Simulation summary

Compound	Space group	System	Theory	Remark	Result	experimental value
Ga<sub>4</sub>InP<sub>2</sub>Sb<sub>3</sub>	R3m, rhombohedral	-	LDA	-	density of states within about 0.2 eV of the Fermi energy 0.037 states/eV per atom	-
TiHfI<sub>8</sub>	P2, monoclinic	-	LDA	-	volume per atom 35.7 A^3/atom	-
CuCo	P2/m, monoclinic	-	PBEsol	-	lattice parameter a 4.393 Å; b lattice parameter 2.444 Å; c lattice constant 8.201 Å; density 9.353 g/cm³; ⟨d<sub>NN</sub>⟩ 2.427 Å; lattice parameter β (conventional cell) 98.90 °	-
Sn<sub>8</sub>Cu<sub>3</sub>Au<sub>5</sub>	C2/m, monoclinic	+1.5% (001) biaxial strain	r²SCAN	-	density of states within about 0.4 eV of the Fermi energy 0.336 states/eV per atom; E<sub>strained</sub> − E<sub>unstrained</sub> 3.618 meV/atom; average in-plane stress (σ<sub>xx</sub> + σ<sub>yy</sub>)/2 (tensile > 0) 1.678 GPa	-
NbTaO<sub>4</sub>	Cmmm, orthorhombic	at p = 5 GPa	LAK	-	density of states within about 0.2 eV of the Fermi energy 0.445 states/eV per atom	-
NbSn<sub>2</sub>VS<sub>8</sub>	P2/m, monoclinic	-	LDA	-	density of states within about 0.4 eV of the Fermi energy 0.361 states/eV per atom; spin polarization around the Fermi energy 36.09 %; largest atomic spin magnetic moment 1.097 μB	-
HfPtS2Se2	P2/m	-	r2SCAN+D3(BJ)-ATM	-	harmonic mean of the directional hole effective masses 0.605 m_0	-
Co<sub>3</sub>Nb<sub>3</sub>Ge<sub>2</sub>Si	P-62m, hexagonal	-	LDA	-	density of states within about 0.2 eV of the Fermi energy 0.937 states/eV per atom; spin polarization around the Fermi energy -4.19 %; largest atomic spin magnetic moment 0.158 μB	-
CaSi<sub>6</sub>N<sub>8</sub>	Imm2, orthorhombic	-	mBJ	-	harmonic mean of the directional hole effective masses 1.832 m_0	-
GaOs<sub>2</sub>Gd<sub>2</sub>B<sub>2</sub>	C2/c, monoclinic	-	PBE+U	-	magnetic moment 2.05 Bohr magnetons per atom	-
β-tin germanium	I4<sub>1</sub>/amd, tetragonal	-	r²SCAN	-	density of states within about 0.2 eV of the Fermi energy 0.383 states/eV per atom; average electron speed at the Fermi level 13.87 10⁵ m/s	-
ZrCo7Si8	Pmmm	-	LDA	doubtful: it includes the strain energy of another functional's geometry	enthalpy of formation -0.51 eV per atom	-
Mo4N3	I4/mmm	-	LDA	-	lattice parameter a 4.205 Å; c lattice constant 8.361 Å; density 9.567 g/cm³; ⟨d<sub>NN</sub>⟩ 2.096 Å	-
CdBeZn2Se2Te2	Cmm2	-	HSE06@PBE	-	calculated minimum direct band gap 1.991 eV	-
Pb<sub>2</sub>SeTe	R-3m, rhombohedral	+2% (0001) biaxial strain	GFN1-xTB (tight binding)	without LO-TO splitting	highest-frequency Γ mode without LO–TO splitting 166 cm^-1	-
Al<sub>4</sub>Co<sub>6</sub>TaHf	Pmm2, orthorhombic	-	rev-vdW-DF2	-	magnetic moment 0.22 Bohr magnetons per atom	-
Cu2AlGaO4	P-3m1	-1% biaxial strain in the (0001) plane	TPSS	-	volume per atom 10.4 A^3/atom	-
CaCdMg<sub>2</sub>Se<sub>4</sub>	Cm, monoclinic	+1% (001) biaxial strain	r²SCAN	doubtful	harmonic mean of the directional hole effective masses 0.910 m_0	-
NiFe	R-3m, rhombohedral	-	PBEsol	-	magnetic moment 1.62 Bohr magnetons per atom	Fe0.5Ni0.5 (alloy, Fm-3m): saturation moment per atom = 1.65 μB (magnetisation)
Ba2AlTaSe6	P4/mmm	-	SevenNet-0 (machine-learned potential)	-	volume per atom 27.4 A^3/atom	-
rutile germanium dioxide	-	-	r²SCAN	-	volume per atom 9.3 A^3/atom	volume = 9.20 Å³/atom (diffraction)
orthorhombic PtSi	Pnma	-	PBE	-	volume per atom 15.5 A^3/atom	volume = 14.79 Å³/atom (diffraction)
potassium niobate	Amm2, orthorhombic	-	PBE	-	Voigt–Reuss–Hill shear modulus 44.73 GPa; modulus of elasticity (Hill average) 116.9 GPa; Poisson's ratio (Hill) 0.307; polycrystalline longitudinal elastic wave velocity v<sub>l</sub> 6.006 km s⁻¹; S-wave velocity of the polycrystalline material 3.170 km s⁻¹	-
MgGeCS	Pmm2	-	PET-MAD-S 1.6 (machine-learned potential)	-	lowest zone-centre optic mode frequency (negative when imaginary) 146.0 cm^-1	-